AgCoRhF6 [P312] by r2SCAN => absorption edge at α = 10 μm⁻¹ 2.202 eV, 589 nm reflectivity 15.45 %, index of refraction n for 589 nm light 2.259, 589 nm extinction coefficient 0.257, index of refraction n for 193 nm light 2.267
ordered Hf0.5Zr0.5Zn2 [Immm, no. 71] by r2SCAN => mean atomic volume 17 Å³ per atom
Cu-Al compound Cu5Al6 [Immm, no. 71] by PET-OMat-S (machine-learned potential) => mean atomic volume 14 Å³ per atom
zinc blende AlN, under 3 GPa by HSE06 => mean atomic volume 10 Å³ per atom; vs experiment: AlN (P63mc) at ambient pressure: volume 10.43 Å³/atom (diffraction)